Computed values

N12 gives tetragonal Ga4SbAsBi2 (space group I-4) a calculated band gap of 0.00 eV.
DFT-HSE06 gives rhombohedral In3Al2P4As (space group R3m) (on the lattice of Ga3Al2P4As) a calculated band gap of 1.56 eV.
HSE06+D3 gives H4GeNCl3 (space group R3) (at 1 GPa) a calculated band gap of 2.88 eV.
MS-PBEl gives tetragonal W4GeSi7 (space group P4mm) a calculated band gap of 0.00 eV.
DFT (LDA) gives orthorhombic In3NPAs (space group Imm2) a calculated band gap of 0.00 eV.
DFT-PBEsol predicts that tetragonal CsKCa2As2 (space group P4mm) has a calculated band gap of 1.21 eV.
DFT-PBEsol gives cubic perovskite SrFeO3 (space group Pm-3m) (+3% biaxial strain in the (110) plane) a calculated band gap of 0.00 eV. Experimentally, SrFeO3 (Pm-3m) has a band gap of 0.0 eV (film, ellipsometry).
SG4 predicts that tetragonal SrRh2SiAs (space group I4mm) has a calculated band gap of 0.00 eV.
DFT-PBEsol predicts that CrB-type NbB (+1.5% biaxial strain in the (010) plane) has a calculated band gap of 0.00 eV. Measurements on unstrained NbB (B_f, Cmcm) find a band gap of 0 eV (a metal, no gap).
DFT-HSE06 predicts that cubic LuRu2 (space group Fd-3m) has a calculated band gap of 0.00 eV. In experiments on LuRu2 (C14, P63/mmc), the band gap is 0 eV (a metal, no gap).
SCAN0 gives rhombohedral Al5P3As2 (space group R3m) a calculated band gap of 2.94 eV.
OFR2 gives tetragonal TiNbIr6 (space group P4/mmm) a calculated band gap of 0.00 eV.
HISS gives tetragonal Rb2AuH5 (space group I4mm) a calculated band gap of 2.86 eV.
DFT-HSE06 predicts that rhombohedral Ca3La2 (space group R-3m) (at 2 GPa) has a calculated band gap of 0.00 eV.
DFT-PBEsol gives rhombohedral AlB4N4P (space group R3m) (+3.6% shear strain between [11-20] and [1-100]) a calculated band gap of 0.00 eV.
TM gives orthorhombic Cu2PtAl3 (space group Cmmm) a calculated band gap of 0.00 eV.